DFT results

tetragonal ZrO2(101) surface, 5.9 Å film by HSE06@PBE => E_vac − E_CBM 2.10 eV [experimental value: ZrO2 (phase not stated): electron affinity = 2.4 eV]
anatase HfO2(001) surface, 5.2 Å film by HSE06@PBE => E_vac − E_CBM 1.72 eV [experimental value: HfO2 (phase not stated): electron affinity = 2.7 eV]
InGa3N4 (space group Cm), (010) surface, 6.5 Å film by r2SCAN+D3(BJ) => E_vac − E_CBM 4.22 eV
Ga2In3As5 (space group R3m), (11-20) surface, 6.3 Å film by r2SCAN meta-GGA => E_vac − E_CBM 4.50 eV
InBiSb2Te6 (space group Cm, monoclinic), isolated sheet, 1 layer by r2SCAN+rVV10 (remark: doubtful) => E_vac − E_CBM 4.63 eV
rutile-type SiO2(001) surface, 5.4 Å film by DFT (PBEsol) => E_vac − E_CBM 3.76 eV [experimental value: SiO2 (amorphous): electron affinity = 0.9 eV (298 K)]
TiHfO4(100) surface (space group Pmn2_1, orthorhombic), 7.8 Å film by vdW-DF-cx => E_vac − E_CBM 3.56 eV
WSSe (space group P3m1, trigonal), isolated sheet, 2 layers by HSE03 => E_vac − E_CBM 3.30 eV
monoclinic In2Ge2O7(110) surface, 10.6 Å film by PBEsol+D3 => E_vac − E_CBM 5.88 eV
Mg3Br4Cl2, sheet by HSE06 hybrid DFT => E_vac − E_CBM 1.94 eV
2H-NbLiS2(11-20) surface, 8.4 Å film by DFT (PBEsol) => E_vac − E_CBM 4.08 eV
HfSiO4(110) surface (space group I4_1/amd, tetragonal), 7.0 Å film by HSE06@PBE => E_vac − E_CBM 3.04 eV
zinc-blende HgTe(110) surface, 9.2 Å film by DFT (PBE) => E_vac − E_CBM 3.77 eV [experimental value: HgTe (F-43m): electron affinity = 5.5 eV]
Al2SeS, P_Se in a sheet, 1 in 9 by PBE+D3(BJ) => E_vac − E_CBM 5.18 eV
AlGa2As3(010) surface (space group Imm2, orthorhombic), 12.2 Å film by vdW-DF-C09 => E_vac − E_CBM 4.07 eV
CuPt-ordered In2PAs(11-20) surface, 8.5 Å film by PBE+D3(BJ) => E_vac − E_CBM 3.75 eV
LaSiGeTaO8(100) surface (space group I-4m2, tetragonal), 10.4 Å film by DFT (PBEsol) => E_vac − E_CBM 4.35 eV
SnSiO4(100) surface (space group P-42_1m, tetragonal), 4.5 Å film by HSE06@PBE => E_vac − E_CBM 4.99 eV
MgZnSe2 (space group R3m), (11-20) surface, 8.2 Å film by RPBE => E_vac − E_CBM 3.45 eV
InNaCs2Cl6(110) surface (space group Fm-3m, cubic), 11.1 Å film by DFT (PBEsol) => E_vac − E_CBM 3.85 eV
beta-Ga2O3 (space group C2/m), (100) surface, 6.0 Å film by HSE06@PBE => E_vac − E_CBM 4.40 eV [experimental value: electron affinity = 4 eV (single crystal, (100) face, photoemission spectroscopy)]
Sn3C2Ge (space group P3m1), (11-20) surface, 3.8 Å film by r2SCAN meta-GGA => E_vac − E_CBM 4.10 eV
AlGaP2(11-20) surface (space group P3m1, trigonal), 5.8 Å film by PBE0@PBE => E_vac − E_CBM 4.01 eV
MoWS4, isolated sheet by r2SCAN meta-GGA => E_vac − E_CBM 4.05 eV